DFT results

We ran DFT-PBEsol on YCuZn in Cmcm, no. 63 (cell parameters taken from YPdZn) and found that its near-Fermi-level density of states (DOS, window half-width ≈ 0.2 eV) is 0.667 states/eV per atom, its Drude ħω_p (rms average over x, y and z) is 4.381 eV and its ρ_0λ averaged over transport directions is 12.94 10⁻¹⁶ Ω m².

When MgAu₂F₈ in C2/m, no. 12 is calculated with r2SCAN+D3(BJ) (remark: doubtful), the orientationally averaged effective hole mass (harmonic average) is 4.628 m₀.

When Ga₇P₅Sb₂ in R3m, no. 160 is calculated with DFT-r2SCAN, the lowest ω_opt(Γ) (< 0 if imaginary) is 33.75 cm^-1, the lattice thermal conductivity (κ_xx + κ_yy + κ_zz)/3 at room temperature is 22.77 W m⁻¹ K⁻¹, the phonon thermal conductivity perpendicular to the c-axis at room temperature is 27.01 W m⁻¹ K⁻¹, the c-axis lattice thermal conductivity at room temperature is 14.30 W m⁻¹ K⁻¹ and the lattice thermal conductivity (κ_xx + κ_yy + κ_zz)/3 at room temperature with one isotope per element is 23.54 W m⁻¹ K⁻¹.

When AgNa₂BiBr₆ in R3, no. 146 (cell parameters taken from KNa₂BiBr₆) is calculated with DFT-PBEsol (remark: without LO-TO splitting), the top zone-centre optical mode is 143 cm^-1.

When ordered Mg₀.₅Cd₀.₂₅Zn₀.₂₅O in P-4m2, no. 115 is calculated with optPBE-vdW, the lowest ω_opt(Γ) (< 0 if imaginary) is 76.39 cm^-1.

When Zr₃V₃C₅N in P4/mmm, no. 123 (cell parameters taken from Ti₃V₃C₅N) is calculated with r2SCAN+D3(BJ), the near-Fermi-level density of states (DOS, window half-width ≈ 0.4 eV) is 0.417 states/eV per atom.

When Zr4C2SSe in P-6m2 is calculated with DFT-PBEsol, the ΔE_f is -1.41 eV/atom.

We ran EAM (force field) on FeCu₅Pt₂ in I4/mmm, no. 139 (remark: not the ground state; doubtful: the cell and its end members may not have kept one structure) and found that its ΔH_mix relative to Fe₃Pt (Pm-3m) and Cu₃Pt (Pm-3m) is 3.271 meV per atom.

We ran DFT-r2SCAN on IrCu2Zn in I4/mmm and found that its cell volume per atom is 12.7 Å3/atom.

When Fr₆H₂BrCl₃ in Cm, no. 8 is calculated with DFT-PBEsol, the electron effective mass is 0.41 m₀.

We ran DFT-r2SCAN on InGa₄As₂N₂Sb in Cm, no. 8 and found that its calculated bandgap energy is 0.00 eV.

We ran PET-OMAD-S (machine-learned potential) on Zr4AlGa in I422 and found that its Voigt–Reuss–Hill shear modulus is 40.51 GPa, its E_Hill is 106.0 GPa, its elastic stiffness c11 is 137.3 GPa, its elastic stiffness c12 is 58.06 GPa, its elastic stiffness c13 is 79.48 GPa and its elastic stiffness c33 is 123.5 GPa.

We ran TASK on Ge2TeSe in Pm (remark: doubtful: so small a gap may close between the k-points) and found that its calculated bandgap energy is 0.05 eV.

We ran DFT (LDA) on antiperovskite Sc₃TlC (remark: without LO-TO splitting) and found that its top zone-centre optical mode is 466 cm^-1.

We ran PET-MAD-S 1.6+D3(BJ) (machine-learned potential) on ordered CrS₁.₅Se₀.₅ in P3m1, no. 156 (at 8 gigapascals) (remark: without LO-TO splitting) and found that its top zone-centre optical mode is 541 cm^-1.

When Ba2AsTaO6 in Fm-3m is calculated with MACE-MPA-0 (machine-learned potential), the lowest ω_opt(Γ) (< 0 if imaginary) is -192.3 cm^-1.

When Ta₂IrCo₃ in R-3m, no. 166 is calculated with PET-OMat-S (machine-learned potential), the cell volume per atom is 13.5 Å3/atom.

When β-Al₂TiO₅ in Cmcm, no. 63 (under uniaxial strain of +2% in the [001] direction) is calculated with vdW-DF3-opt2, the cell volume per atom is 10.4 Å3/atom.

We ran DFT-PBEsol on SbInSe₂ in R-3m, no. 166 and found that its ΔE_f is -0.30 eV/atom.

We ran DFT-r2SCAN on ordered Ga₁.₅Al₁.₅N₂As in P3m1, no. 156 and found that its cell volume per atom is 14.4 Å3/atom.

When ordered Cs₀.₂₅K₀.₂₅Rb₀.₅MgAs in I4mm, no. 107 is calculated with DFT-PBEsol, the K_0 is 24 GPa.

When CsGeH₃ in R3m, no. 160 is calculated with DFT-HSE06, the calculated bandgap energy is 2.74 eV.

We ran r2SCAN+rVV10 on delafossite CuInO₂ and found that its cell volume per atom is 13.5 Å3/atom. In the lab, CuInO2 (R-3m) shows a volume of 13.60 Å³/atom (diffraction).

We ran DFT-PBEsol on W2RuPt in I4/mmm and found that its elastic stiffness c13 is 218.0 GPa, its elastic stiffness c33 is 569.2 GPa, its elastic stiffness c44 is 220.1 GPa, its Drude ħω_p (rms average over x, y and z) is 6.499 eV, its free-carrier plasma energy in the ab plane is 6.759 eV and its ω_p ∥ c is 5.945 eV.